First-principles data

Calculations on In3GaO6 [R32, #155] ((10-10) plane strained biaxially by +1.5%) with DFT (PBEsol) yield an average volume per atom of 12.2 Å³ per atom.
In experiments on LiAsSe2 (Cc), the volume is 21.74 Å³/atom (100 K, diffraction). Calculations on LiAsSe2 [P4/mmm, #123] with r2SCAN meta-GGA yield an average volume per atom of 19.6 Å³ per atom.
With DFT (PBEsol), we obtain for CdMnSSe [Cm] an average volume per atom of 24.5 Å³ per atom.
With PET-OMat-S+D3(BJ) (machine-learned potential), we obtain for TaNb3P4 [C2, #5] (uniaxial strain ∥ [100]: -1.5%) an average volume per atom of 15.5 Å³ per atom.